[r²SCAN+D3(BJ)-ATM] HfPdCu (I4mm), -1.5% biaxial strain in the (110) plane: V/N = 15.4 A^3/atom
[r2SCAN] cubic O1 Pb1 (Pm-3m, No. 221): V/N = 16.1 A^3/atom [measured: O1 Pb1 (P4/nmm): volume = 19.68 Å³/atom (77 K, diffraction)]